DFT results

LaNbO4 [P-4m2] by DFT-PBEsol -> cell volume per atom 12.3 Å³/atom [expt.: LaNbO4 (C2/c): volume = 13.95 Å³/atom (diffraction)]
cubic SnSi3C4 [P-43m, no. 215], +0.5% biaxial strain in the (111) plane by DFT-PBEsol -> cell volume per atom 11.7 Å³/atom
orthorhombic La3Ni4Si4 [Immm, no. 71], -1% biaxial strain in the (001) plane by DFT-PBEsol -> cell volume per atom 17.8 Å³/atom
orthorhombic AlBNAs [Pmm2, no. 25] by PBE+D3(BJ) -> cell volume per atom 13.2 Å³/atom
hexagonal CdZn2Te3 [P63mc, no. 186] by Stillinger-Weber (force field) -> cell volume per atom 30.1 Å³/atom
monoclinic GeSi5N8 [Pm, no. 6] by PET-OMAD-S (machine-learned potential) -> cell volume per atom 10.8 Å³/atom
tetragonal Bi2CuO4 (copper bismuth oxide) [I4/mmm, no. 139] by DFT-PBE -> cell volume per atom 14.1 Å³/atom [expt.: Bi2CuO4 (P4/ncc): volume = 15.03 Å³/atom (290 K, diffraction)]
B2 HgMn, +0.5% uniaxial strain along [001] by DFT-PBEsol -> cell volume per atom 16.9 Å³/atom [expt.: unstrained HgMn (Pm-3m): volume = 18.21 Å³/atom (diffraction)]
tetragonal Ti2HgO2 [P4mm, no. 99] by DFT-r2SCAN (remark: doubtful: it relaxed to a cell whose proportions differ from the given one's by over 8%) -> cell volume per atom 16.2 Å³/atom
CsYMg8 [C2/m] by DFT-PBE -> cell volume per atom 30.1 Å³/atom
trigonal MgZnO2 [P3m1, no. 156], -1% biaxial strain in the (10-10) plane by DFT-PBEsol -> cell volume per atom 9.4 Å³/atom
PdTaNbSe6 [Cm], +0.75% biaxial strain in the (001) plane by rVV10 -> cell volume per atom 23.3 Å³/atom
n = 2 Ruddlesden–Popper Sr3Ti2O7, -2.4% uniaxial strain along [110] by rigid-ion Morse (force field) -> cell volume per atom 13.0 Å³/atom [expt.: unstrained Sr3Ti2O7 (I4/mmm): volume = 12.92 Å³/atom (diffraction)]
tetragonal KMgP [P4/nmm, no. 129] by DFT-PBEsol -> cell volume per atom 24.4 Å³/atom
monoclinic YInN2 [P21/m, no. 11], -1.5% biaxial strain in the (010) plane by SevenNet-0+D3(BJ) (machine-learned potential) -> cell volume per atom 13.4 Å³/atom
monoclinic CuS (copper(II) sulfide) [C2/c, no. 15] by DFT-PBEsol -> cell volume per atom 15.6 Å³/atom [expt.: CuS (P63/mmc): volume = 16.82 Å³/atom (55 K, diffraction)]